Computed values

Within r²SCAN, the (100) surface of LiPtZn3 (P213) is found to have a surface formation energy of 1.04 J/m².
rutile titanium dioxide (P4₂/mnm) was studied in r²SCAN, where its average volume per atom equals 10.4 Å3/atom. When TiO2 (P42/mnm) is measured, the volume is 10.38 Å³/atom (diffraction).
Within r²SCAN, the (01-18) surface of Ga2Hf5N3 (R-3m) is found to have a surface formation energy of 1.92 J/m².
BaNa₂S₂ (P3̄m1) was studied in diffusion Monte Carlo on cohesion (with LDA's fixed nodes, against r2SCAN+rVV10), where its DMC correction to E_coh equals -0.13 eV/atom.
Within r²SCAN, the (103) surface of Fe3Ir2 (I4/mmm) is found to have a surface formation energy of 2.48 J/m².
Zr2NiP2 (P63/mmc) was studied in r²SCAN, where its shear modulus μ equals 94 GPa and its E equals 237 GPa.
Within G0W0 from r2SCAN (with r2SCAN's spin-orbit coupling added), TlSeS (C2) is found to have a calculated direct bandgap Eg,dir (G0W0 with SOC) of 1.79 eV and a calculated difference between the direct and fundamental band gaps (G0W0+SOC) of 0.27 eV.
Within r²SCAN, Ni₈GeSi₂ (Immm) is found to have a shear modulus μ of 85 GPa and an E of 224 GPa.
Within HSE06, orthorhombic distrontium silicide (Pnma) is found to have a calculated band gap of 0.82 eV.
tausonite (strontium titanate) was studied in r²SCAN, where its ρ equals 5.10 g/cm3 and its E_hull (compound itself excluded from the hull) equals -46 meV/atom. As measured, it has a density of 5.12 g/cm³ (tausonite, cubic perovskite).
Within r²SCAN, MnY₂S₄ (Cmc2₁) is found to have a ρ of 3.97 g/cm3, an E_hull (compound itself excluded from the hull) of 37 meV/atom and a cohesion energy of 5.33 eV/atom. As measured, it has a density of 3.94 g/cm³ (MnY2S4 type).
Within r²SCAN, the (0001) surface of Ba2H3I (P-3m1) is found to have a surface formation energy of 0.38 J/m².
RaSiO₃ (P1̄) was studied in r²SCAN, where its magnetic moment per atom equals 0.00 μB/atom.
Within the RPA on formation and cohesion (on r2SCAN's orbitals), YSrNaH₆ (P3) is found to have an atomisation energy per atom within the random phase approximation (RPA) of 2.90 eV/atom and a formation energy in the random phase approximation of -0.59 eV/atom.
Within a photovoltaic cell's simulation (drift-diffusion, with HSE06's gap and AMSET on r2SCAN's bands), ScAsTe (Pnma) is found to have a power conversion efficiency under 520 nm laser illumination of 1.43 %, a FF (laser, λ = 520 nm) of 39 %, a Jsc/Pin (520 nm laser) of 419 mA/W and a PV cell open circuit voltage under laser light (λ = 520 nm) of 0.09 V.
Sn₄Fe₄Zr₃ (Pnma) was studied in r2SCAN+DMFT at 600 K with a fixed double counting, paramagnetic, where its Eg (DMFT, paramagnetic) equals 0.0 eV, its highest DMFT-calculated instantaneous local moment along the quantization axis equals 2.46 Bohr magnetons and its long-time local moment from DMFT equals 2.11 Bohr magnetons.
Within r²SCAN, CaLi₂I₄ (P4₁22) is found to have an average volume per atom of 35.3 Å3/atom.
Within r2SCAN+U, NbFeBa₄O₈ (P2₁/c) (remark: the magnetic order is undecided) is found to have a magnetic moment per atom of 0.18 μB/atom.
The (11-20) surface of CsTaTe3 (P63/mmc) was studied in r2SCAN+rVV10, where its surface formation energy equals 0.23 J/m².
spinel manganese chromite was studied in r2SCAN+U, where its magnetic moment per atom equals 0.14 μB/atom. In experiments on it, the saturation moment per atom is 0.171 μB (spinel, 4 K).
Zr₂Ge (I4/mcm) was studied in r²SCAN, where its E_f equals -0.81 eV/atom.
GaPt₅Mn₂ (Pbam) was studied in r²SCAN, where its ρ equals 16.14 g/cm3, its E_hull (compound itself excluded from the hull) equals -27 meV/atom, its cohesion energy equals 5.37 eV/atom and its total density of states (TDOS) at EF equals 0.36 per eV per atom.
Within the RPA on formation and cohesion (on r2SCAN's orbitals), Ga₃PdY₄ (Pmm2) is found to have an atomisation energy per atom within the random phase approximation (RPA) of 4.35 eV/atom and a formation energy in the random phase approximation of -0.74 eV/atom.
Mn₃Ge₅ (P4̄n2) was studied in r²SCAN, where its magnetic moment per atom equals 0.01 μB/atom.
YPtSb (F-43m) (type: ZrBeSi) was studied in a second structure type, where its volume change on transformation to the ZrBeSi-type structure equals -4.5 % and its Eg(ZrBeSi-type) − Eg(original phase) at the DFT level equals -0.22 eV.
Within r²SCAN, Cu₃AsS₄ (I4̄2m) is found to have a magnetic moment per atom of 0.00 μB/atom.
Within r²SCAN, HgMgCa₂S₄ (I4̄2m) is found to have a magnetic moment per atom of 0.00 μB/atom.
calcium diazenide (CaN₂) (I4/mmm) was studied in r²SCAN, where its shear modulus μ equals 33 GPa and its E equals 87 GPa.
Within r²SCAN, Hf3CuSi3 (C2/m) is found to have an average volume per atom of 16.1 Å3/atom.
MnZn₃S₄ (P3m1) was studied in r2SCAN+rVV10, where its average volume per atom equals 19.8 Å3/atom.
The (010) face of Ba₃SiI₂ (Fddd) was studied in r2SCAN+rVV10, where its E_vac − E_VBM equals 2.60 eV.
CrBrCl₂ (C2/m) was studied in HSE06, where its calculated smallest valence-to-conduction band separation at the same k-point equals 3.49 eV.